First-principles data

[DFT (PBEsol)] Mg4CuO5 in I4/mmm, -2% biaxial strain in the (001) plane: average volume per atom = 9 Å3/atom
[DFT (PBEsol)] F₅O₇V₆ in Amm2, Amm2 configuration, 43% heteroatomic pairs: average volume per atom = 10 Å3/atom
[DFT (PBEsol)] Al₂Ta in P6₂22, pressure: 4 GPa: average volume per atom = 16 Å3/atom
[DFT (PBE)] ordered Ga₀.₇₅Al₀.₂₅As in P3m1, -0.75% axial strain in the [0001] direction: average volume per atom = 24 Å3/atom
[Vashishta (force field)] 3C-SiC in F-43m, +3% uniaxial strain along [110]: average volume per atom = 10 Å3/atom; vs measured: unstrained SiC (F-43m): volume 10.35 Å³/atom (diffraction)
[PET-OMat-S (machine-learned potential)] L12 Pd3Fe in Pm-3m: average volume per atom = 15 Å3/atom
[DFT-LDA] AlGa₂P₃ in P3m1: average volume per atom = 20 Å3/atom
[PET-OMat-S (machine-learned potential)] AuGaHf in P-6m2: average volume per atom = 18 Å3/atom